Simulation summary

Experiment gives PbBi2Nb2O9 (Cmc21) an optical gap of 2.88 eV (at an unstated temperature, by diffuse reflectance, on a powder). With hybrid DFT (HSE06), we obtain for paraelectric lead bismuth niobate a computed band gap E$_g$ of 2.40 eV.

With r2SCAN+rVV10, we obtain for trigonal Y$_3$Bi$_2$Te (P$\bar{3}$m1, trigonal) a V/N of 30.5 Å³ per atom.

With hybrid DFT (HSE06), we obtain for orthorhombic lanthanum orthotantalate a computed band gap E$_g$ of 4.92 eV.

With DFT-PBEsol, we obtain for Ta2Ru (I4/mmm) a shear modulus μ of 68 GPa and a Young modulus of 188 GPa.